DFT results

| formula | symmetry | theory | result | experiment |
|---|---|---|---|---|
| Cs₃Cu₂I₅ | Pnma | r²SCAN+rVV10 | volume 41.3 Å³ per atom | volume 42.61 Å³/atom (diffraction) |
| Pd₂IrO₆ | Pnnm | r2SCAN meta-GGA | saturation magnetic polarisation J_s 0.12 T; spin polarization ratio at the Fermi level -77 % | - |
| C₈H₈Ag₂N₄O₅S | P1̄ | r²SCAN+rVV10 | volume 9.9 Å³ per atom | - |
| MnRh₅ | P4/mmm | r2SCAN meta-GGA | E_form -0.13 eV atom⁻¹ | - |